{"formula": "TaNbCN", "sg": "Pmm2, #25", "xc": "PBE", "lattice constant a [Å]": 3.006, "lattice constant b [Å]": 5.747, "lattice constant c [Å]": 5.206, "density [g/cm³]": 11.07, "mean distance to the nearest neighbour [Å]": 2.234, "shortest distance from N to its first shell of neighbours [Å]": 2.217}
{"formula": "HfSi2CGe2", "sg": "P3m1, #156", "xc": "PBE", "lattice constant a [Å]": 3.168, "lattice constant c [Å]": 11.50, "density [g/cm³]": 6.511, "mean distance to the nearest neighbour [Å]": 2.224}
{"formula": "CrTaSe4", "case": "two-dimensional crystal", "xc": "PBEsol", "lattice constant a [Å]": 3.446, "lattice constant b [Å]": 5.860, "mean distance to the nearest neighbour [Å]": 2.496, "height between the outermost atoms [Å]": 3.216, "shortest distance from Ta to its first shell of neighbours [Å]": 2.551, "longest distance from Ta to its first shell of neighbours [Å]": 2.574}
{"formula": "Bi2CoAlO6", "sg": "Pmm2", "case": "-1.6% biaxial strain in the (001) plane", "xc": "rev-vdW-DF2", "remark": "not the ground state", "lattice constant a [Å]": 3.622, "lattice constant b [Å]": 7.264, "lattice constant c [Å]": 4.769, "density [g/cm³]": 7.938, "mean distance to the nearest neighbour [Å]": 1.924, "shortest distance from Bi to its first shell of neighbours [Å]": 2.274}
{"formula": "orthorhombic ZnGeN2", "sg": "Pna21", "case": "+1.2% biaxial strain in the (010) plane", "xc": "PBE", "lattice constant a [Å]": 5.577, "lattice constant b [Å]": 6.447, "lattice constant c [Å]": 5.312, "density [g/cm³]": 5.774, "mean distance to the nearest neighbour [Å]": 1.927, "shortest distance from N to its first shell of neighbours [Å]": 1.879, "measured": "ZnGeN2 (Pna21): a = 5.467, b = 6.446, c = 5.191 Å (powder XRD, on the paper's own axes)"}
{"formula": "Cs2CuF6", "sg": "Fm-3m, #225", "case": "-2% uniaxial strain along [111]", "xc": "PBE", "lattice constant a [Å]": 9.101, "density [g/cm³]": 3.908, "mean distance to the nearest neighbour [Å]": 2.170, "shortest distance from Cs to its first shell of neighbours [Å]": 3.210, "longest distance from Cs to its first shell of neighbours [Å]": 3.269, "mean transverse strain [%]": 0.673, "measured": "unstrained Cs2CuF6 (Fm-3m): a = 8.873 Å (diffraction)"}
{"formula": "Sc4AlGaN6", "sg": "C2/m, #12", "case": "+2.4% biaxial strain in the (001) plane", "xc": "PBEsol", "lattice constant a [Å]": 5.537, "lattice constant b [Å]": 9.392, "lattice constant c [Å]": 5.375, "density [g/cm³]": 4.597, "mean distance to the nearest neighbour [Å]": 2.158, "shortest distance from N to its first shell of neighbours [Å]": 2.135}
{"formula": "SnGe2Se3", "sg": "Cm, #8", "case": "-1.6% biaxial strain in the (001) plane", "xc": "PBE", "lattice constant a [Å]": 17.77, "lattice constant b [Å]": 4.001, "lattice constant c [Å]": 4.314, "density [g/cm³]": 5.524, "mean distance to the nearest neighbour [Å]": 2.699, "shortest distance from Se to its first shell of neighbours [Å]": 2.644}
{"formula": "MnP-type FeP", "sg": "Pnma, #62", "case": "-3% biaxial strain in the (010) plane", "xc": "PBE", "lattice constant a [Å]": 5.004, "lattice constant b [Å]": 3.146, "lattice constant c [Å]": 5.598, "density [g/cm³]": 6.543, "mean distance to the nearest neighbour [Å]": 2.192, "shortest distance from P to its first shell of neighbours [Å]": 2.192, "measured": "FeP (Pnma): a = 5.099, b = 3.251, c = 5.695 Å (diffraction, on the paper's own axes); unstrained FeP (orthorhombic, Pnma): density 6.07 g/cm³"}
{"formula": "TiGeSi", "sg": "F222, #22", "xc": "r2SCAN", "lattice constant a [Å]": 4.907, "lattice constant b [Å]": 8.436, "lattice constant c [Å]": 8.635, "density [g/cm³]": 5.522, "mean distance to the nearest neighbour [Å]": 2.578}
{"formula": "ordered PbZr0.5Ti0.5O3", "sg": "Pmm2, #25", "xc": "PBE", "lattice constant a [Å]": 4.034, "lattice constant b [Å]": 7.987, "density [g/cm³]": 7.520, "mean distance to the nearest neighbour [Å]": 2.044}
{"formula": "Ti3CN2", "sg": "P-3m1, #164", "case": "+1% biaxial strain in the (0001) plane", "xc": "PBE", "lattice constant a [Å]": 3.054, "lattice constant c [Å]": 7.363, "density [g/cm³]": 5.125, "mean distance to the nearest neighbour [Å]": 2.137, "shortest distance from C to its first shell of neighbours [Å]": 2.142, "longest distance from C to its first shell of neighbours [Å]": 2.142}
{"formula": "2H-WSSe", "case": "+2% biaxial strain in the (0001) plane", "xc": "r2SCAN+D3(BJ)", "lattice constant a [Å]": 3.297, "lattice constant c [Å]": 12.61, "density [g/cm³]": 8.246, "mean distance to the nearest neighbour [Å]": 2.464, "shortest distance from Se to its first shell of neighbours [Å]": 2.538, "longest distance from Se to its first shell of neighbours [Å]": 2.538}
{"formula": "Y3Co2Sn5Ge2", "sg": "Cmmm, #65", "xc": "PBE", "lattice constant a [Å]": 4.625, "lattice constant b [Å]": 26.70, "lattice constant c [Å]": 4.258}
{"formula": "Pt2Si3", "sg": "P63/mmc, #194", "case": "+2% uniaxial strain along [1-100]", "xc": "PBE", "lattice constant a [Å]": 3.984, "lattice constant c [Å]": 12.07, "density [g/cm³]": 9.664, "mean distance to the nearest neighbour [Å]": 2.478, "shortest distance from Pt to its first shell of neighbours [Å]": 2.434, "longest distance from Pt to its first shell of neighbours [Å]": 2.732, "measured": "Pt2Si3 (P63/mmc): a = 3.841, c = 11.924 Å (film, X-ray diffraction)"}
{"formula": "alpha-PbO", "sg": "P4/nmm", "case": "+0.75% biaxial strain in the (001) plane", "xc": "rev-vdW-DF2", "lattice constant a [Å]": 4.063, "lattice constant c [Å]": 4.978, "density [g/cm³]": 9.021, "mean distance to the nearest neighbour [Å]": 2.348, "shortest distance from Pb to its first shell of neighbours [Å]": 2.348, "longest distance from Pb to its first shell of neighbours [Å]": 2.348, "measured": "unstrained PbO (litharge (tetragonal), P4/nmm): density 9.3 g/cm³; unstrained PbO (tetragonal, P4/nmm): a = 3.976, c = 5.025 Å"}
{"formula": "Cs2AuInBr6", "sg": "Fm-3m, #225", "case": "at 0.5 GPa", "xc": "PBE", "lattice constant a [Å]": 11.11, "density [g/cm³]": 5.126, "mean distance to the nearest neighbour [Å]": 3.003, "shortest distance from Cs to its first shell of neighbours [Å]": 3.926, "longest distance from Cs to its first shell of neighbours [Å]": 3.926, "change in volume [%]": -1.816}
{"formula": "Ag4CuAl5", "sg": "P-6m2, #187", "xc": "PBEsol", "lattice constant a [Å]": 2.901, "lattice constant c [Å]": 21.41, "density [g/cm³]": 6.701, "mean distance to the nearest neighbour [Å]": 2.696}
{"formula": "SrPbZrTiO6", "sg": "P4mm, #99", "xc": "PBEsol", "lattice constant a [Å]": 3.988, "lattice constant c [Å]": 8.291, "density [g/cm³]": 6.674, "mean distance to the nearest neighbour [Å]": 2.082, "shortest distance from Ti to its first shell of neighbours [Å]": 1.783, "longest distance from Ti to its first shell of neighbours [Å]": 2.124}
{"formula": "TiVSi2", "sg": "Pmm2, #25", "case": "+2.4% biaxial strain in the (010) plane", "xc": "r2SCAN", "lattice constant a [Å]": 3.521, "lattice constant b [Å]": 7.310, "lattice constant c [Å]": 8.675, "density [g/cm³]": 4.610, "mean distance to the nearest neighbour [Å]": 2.526, "shortest distance from V to its first shell of neighbours [Å]": 2.496}
{"formula": "CsPbI2Br perovskite", "sg": "P4/mmm, #123", "xc": "r2SCAN", "lattice constant a [Å]": 6.365, "lattice constant c [Å]": 5.928, "density [g/cm³]": 4.659, "mean distance to the nearest neighbour [Å]": 3.328}
{"formula": "Pt2CuIn", "sg": "P4/mmm, #123", "xc": "PBE", "lattice constant a [Å]": 4.069, "lattice constant c [Å]": 3.833, "density [g/cm³]": 14.88, "mean distance to the nearest neighbour [Å]": 2.795, "shortest distance from Pt to its first shell of neighbours [Å]": 2.795, "longest distance from Pt to its first shell of neighbours [Å]": 2.878}
{"formula": "hexagonal CsMgCl3", "sg": "P63/mmc, #194", "case": "-1.5% biaxial strain in the (0001) plane", "xc": "PBE", "lattice constant a [Å]": 7.323, "lattice constant c [Å]": 6.276, "density [g/cm³]": 3.003, "mean distance to the nearest neighbour [Å]": 2.747, "shortest distance from Cl to its first shell of neighbours [Å]": 2.517, "longest distance from Cl to its first shell of neighbours [Å]": 2.517, "measured": "unstrained CsMgCl3 (P63/mmc): a = 7.269, c = 6.187 Å; unstrained CsMgCl3 (hexagonal, CsNiCl3 type, P63/mmc): density 3.07 g/cm³ (single crystal, directly measured density)"}
{"formula": "Ca3Co3B4O12", "sg": "R3, #146", "xc": "PBE+U", "lattice constant a [Å]": 8.544, "lattice constant c [Å]": 12.70}